Crystal, Space group, Theory, Remark, Result, experimental value
KCo2O3, Cc, r2SCAN+U+rVV10, -, maximum local magnetic moment 2.73 Bohr magnetons; net magnetization 0.14 T; energy of the lowest non-ferromagnetic order relative to the ferromagnetic state -137 meV per magnetic atom, -
K4MnO3I2, P21/m, DFT-r2SCAN, -, maximum local magnetic moment 2.41 Bohr magnetons; net magnetization 0.00 T; energy of the lowest non-ferromagnetic order relative to the ferromagnetic state -158 meV per magnetic atom, -
Na2Fe3SbO8, P4332, r2SCAN+U, the magnetic order is undecided, maximum local magnetic moment 3.98 Bohr magnetons; net magnetization 0.35 T; energy of the lowest non-ferromagnetic order relative to the ferromagnetic state -19 meV per magnetic atom, -
Ag2Ba2MnO2Se2, I4/mmm, DFT-r2SCAN, -, maximum local magnetic moment 4.05 Bohr magnetons; net magnetization 0.00 T; energy of the lowest non-ferromagnetic order relative to the ferromagnetic state -17 meV per magnetic atom, -
FePt2AuO6, Cmmm, r2SCAN+U, -, maximum local magnetic moment 3.56 Bohr magnetons; net magnetization 0.00 T; energy of the lowest non-ferromagnetic order relative to the ferromagnetic state -6.5 meV per magnetic atom, -
SrLa3ZnNiO8, P4mm, r2SCAN+U, the magnetic order is undecided, maximum local magnetic moment 1.33 Bohr magnetons; net magnetization 0.09 T; modulus of the electron spin polarization P(EF) 62 %; energy of the lowest non-ferromagnetic order relative to the ferromagnetic state 0.0 meV per magnetic atom, -
Co, P63/mmc, DFT-PBE, -, maximum local magnetic moment 1.72 Bohr magnetons; net magnetization 1.74 T; modulus of the electron spin polarization P(EF) 70 %; energy of the lowest non-ferromagnetic order relative to the ferromagnetic state 45 meV per magnetic atom, "Co (hexagonal, P63/mmc): saturation magnetisation 1.759 T; Co (phase not stated): ordered moment 1.71 μB (for Co, net of 3d and 4s parts, neutron diffraction)"
LiPt2O4, C2/c, DFT-r2SCAN, -, maximum local magnetic moment 0.46 Bohr magnetons; net magnetization 0.14 T; energy of the lowest non-ferromagnetic order relative to the ferromagnetic state 12 meV per magnetic atom, -
ZrCo4P2, P42/mnm, DFT-r2SCAN, -, maximum local magnetic moment 1.18 Bohr magnetons; net magnetization 0.00 T; modulus of the electron spin polarization P(EF) 0.0 %; energy of the lowest non-ferromagnetic order relative to the ferromagnetic state -11 meV per magnetic atom, -
Eu5SiO4Cl6, C2/c, DFT-r2SCAN, -, maximum local magnetic moment 6.76 Bohr magnetons; net magnetization 1.22 T; energy of the lowest non-ferromagnetic order relative to the ferromagnetic state 2 meV per magnetic atom, -
ScMn2Ni3Sb3, Imm2, DFT-r2SCAN, -, maximum local magnetic moment 3.96 Bohr magnetons; net magnetization 0.59 T; modulus of the electron spin polarization P(EF) 64 %; energy of the lowest non-ferromagnetic order relative to the ferromagnetic state 48 meV per magnetic atom, -
Ce3U2O10, R-3m, r2SCAN+U, the magnetic order is undecided, maximum local magnetic moment 1.45 Bohr magnetons; net magnetization 0.23 T; modulus of the electron spin polarization P(EF) 100 %; energy of the lowest non-ferromagnetic order relative to the ferromagnetic state 0.0 meV per magnetic atom, -
LiCo2Mn3O8, Cm, DFT-r2SCAN, -, maximum local magnetic moment 3.68 Bohr magnetons; net magnetization 0.00 T; energy of the lowest non-ferromagnetic order relative to the ferromagnetic state -67 meV per magnetic atom, -
Mn2VAl, Fm-3m, DFT-r2SCAN, -, maximum local magnetic moment 3.29 Bohr magnetons; net magnetization 0.88 T; modulus of the electron spin polarization P(EF) 12 %, "ordered moment 1.5 μB (for Mn, give or take 0.3, by neutron diffraction), saturation moment per atom 0.485 μB (L21, 5 K)"
Co2TaAl, Fm-3m, DFT-r2SCAN, -, maximum local magnetic moment 1.18 Bohr magnetons; net magnetization 0.45 T; modulus of the electron spin polarization P(EF) 100 %; energy of the lowest non-ferromagnetic order relative to the ferromagnetic state 126 meV per magnetic atom, "ordered moment 0.75 μB (for Co), saturation moment per atom 0.375 μB (L2_1)"
Ni9As, P-1, DFT-PBE, -, maximum local magnetic moment 0.48 Bohr magnetons; net magnetization 0.38 T; modulus of the electron spin polarization P(EF) 69 %; energy of the lowest non-ferromagnetic order relative to the ferromagnetic state 13 meV per magnetic atom, -
CoBe, Pm-3m, DFT-r2SCAN, the magnetic order is undecided, maximum local magnetic moment 0.51 Bohr magnetons; net magnetization 0.31 T; modulus of the electron spin polarization P(EF) 64 %; energy of the lowest non-ferromagnetic order relative to the ferromagnetic state 3.1 meV per magnetic atom, -
La3Co11Si4, P-62m, DFT-PBE, -, maximum local magnetic moment 1.59 Bohr magnetons; net magnetization 0.32 T; modulus of the electron spin polarization P(EF) 53 %; energy of the lowest non-ferromagnetic order relative to the ferromagnetic state 15 meV per magnetic atom, -
GdFePO, P4/nmm, DFT-r2SCAN, -, maximum local magnetic moment 6.84 Bohr magnetons; net magnetization 0.00 T; modulus of the electron spin polarization P(EF) 0.0 %; energy of the lowest non-ferromagnetic order relative to the ferromagnetic state -116 meV per magnetic atom, -
RbMnSb2, I4/mmm, DFT-r2SCAN, -, maximum local magnetic moment 4.08 Bohr magnetons; net magnetization 0.00 T; modulus of the electron spin polarization P(EF) 0.0 %; energy of the lowest non-ferromagnetic order relative to the ferromagnetic state -139 meV per magnetic atom, -
CoTcO3, R-3, r2SCAN+U, -, maximum local magnetic moment 2.50 Bohr magnetons; net magnetization 0.00 T; energy of the lowest non-ferromagnetic order relative to the ferromagnetic state -150 meV per magnetic atom, -
CsInCrSe3, Cmcm, r2SCAN+rVV10, -, maximum local magnetic moment 3.61 Bohr magnetons; net magnetization 0.00 T; energy of the lowest non-ferromagnetic order relative to the ferromagnetic state -11 meV per magnetic atom, -
Zr5FeAl2, I4/mcm, DFT-r2SCAN, -, maximum local magnetic moment 2.49 Bohr magnetons; net magnetization 0.01 T; modulus of the electron spin polarization P(EF) 36 %; energy of the lowest non-ferromagnetic order relative to the ferromagnetic state 20 meV per magnetic atom, -
SrEuTe2, R-3m, DFT-r2SCAN, -, maximum local magnetic moment 6.92 Bohr magnetons; net magnetization 0.56 T; energy of the lowest non-ferromagnetic order relative to the ferromagnetic state 1 meV per magnetic atom, -
CuFeSeS, Pna21, DFT-r2SCAN, -, maximum local magnetic moment 3.36 Bohr magnetons; net magnetization 0.00 T; energy of the lowest non-ferromagnetic order relative to the ferromagnetic state -388 meV per magnetic atom, -
Sr2Ac2Fe4O11, P4/mmm, DFT-r2SCAN, -, maximum local magnetic moment 3.72 Bohr magnetons; net magnetization 0.00 T; energy of the lowest non-ferromagnetic order relative to the ferromagnetic state -355 meV per magnetic atom, -
RbLiMnO3, P-1, r2SCAN+U, -, maximum local magnetic moment 2.57 Bohr magnetons; net magnetization 0.00 T; energy of the lowest non-ferromagnetic order relative to the ferromagnetic state -90 meV per magnetic atom, -
EuSnF6, Fm-3m, DFT-r2SCAN, the magnetic order is undecided, maximum local magnetic moment 6.67 Bohr magnetons; net magnetization 0.49 T; modulus of the electron spin polarization P(EF) 85 %; energy of the lowest non-ferromagnetic order relative to the ferromagnetic state 4 meV per magnetic atom, -
Mn2Ge3O8, R-3m, r2SCAN+U+rVV10, -, maximum local magnetic moment 4.18 Bohr magnetons; net magnetization 0.00 T; energy of the lowest non-ferromagnetic order relative to the ferromagnetic state -2 meV per magnetic atom, -
Cu2NiO3, C2/m, DFT-r2SCAN, -, maximum local magnetic moment 1.55 Bohr magnetons; net magnetization 0.00 T, -
Fe2Si2O5(OH)4, P1, r2SCAN+U, -, maximum local magnetic moment 4.03 Bohr magnetons; net magnetization 0.00 T; energy of the lowest non-ferromagnetic order relative to the ferromagnetic state -5 meV per magnetic atom, -
Li3Ni2Mn3O8, R-3m, r2SCAN+rVV10, -, maximum local magnetic moment 3.30 Bohr magnetons; net magnetization 0.98 T; energy of the lowest non-ferromagnetic order relative to the ferromagnetic state -71 meV per magnetic atom, -